DFT results

Within DFT (r2SCAN), monoclinic HgNO3 (mercurous nitrate) (space group P21, no. 4) is found to have an atomic volume of 15 Å3/atom. Experimentally, it has a volume of 15.12 Å³/atom (diffraction). Within DFT (r2SCAN), rhombohedral strontium uranate is found to have an atomic volume of 14 Å3/atom. Within r²SCAN+D4, trigonal Y3C2 (space group P-3m1, no. 164) is found to have an atomic volume of 21 Å3/atom. Within DFT (PBEsol), tetragonal Zr2SiAs3 (space group P-4m2, no. 115) is found to have an atomic volume of 18 Å3/atom. Within DFT (r2SCAN), rhombohedral Fe3Co3Si2 (space group R3m, no. 160) is found to have an atomic volume of 11 Å3/atom. Within DFT (r2SCAN), tetragonal HfFeAl5 (space group P4/mmm, no. 123) is found to have an atomic volume of 16 Å3/atom. TlAsO3 (space group R-3) was studied in rev-vdW-DF2, where its atomic volume equals 17 Å3/atom. triclinic Bi(N3)3 (bismuth triazide) (space group P-1, no. 2) was studied in DFT (r2SCAN), where its atomic volume equals 14 Å3/atom. orthorhombic HfSn2O6 (space group Pbcn, no. 60) was studied in DFT (r2SCAN), where its atomic volume equals 12 Å3/atom. Within DFT (r2SCAN), cubic NiSnS (space group P213, no. 198) is found to have an atomic volume of 17 Å3/atom. MnPd5Si (space group P4/mmm) was studied in DFT (r2SCAN), where its atomic volume equals 15 Å3/atom. triclinic LiBeBO3 (space group P-1, no. 2) was studied in r²SCAN+rVV10, where its atomic volume equals 8 Å3/atom. Measurements on LiBeBO3 (P-1) find a volume of 8.54 Å³/atom (293 K, diffraction). Within r²SCAN+rVV10, Sr2LaGa11O20 (space group Cm) is found to have an atomic volume of 13 Å3/atom. Within DFT (r2SCAN), triclinic La27RhPt17 (space group P1, no. 1) is found to have an atomic volume of 28 Å3/atom. monoclinic Gd24Ga7SbO48 (space group Cm, no. 8) was studied in DFT (r2SCAN), where its atomic volume equals 14 Å3/atom. Within r²SCAN+rVV10, hexagonal Nb2InB (space group P63/mmc, no. 194) is found to have an atomic volume of 16 Å3/atom.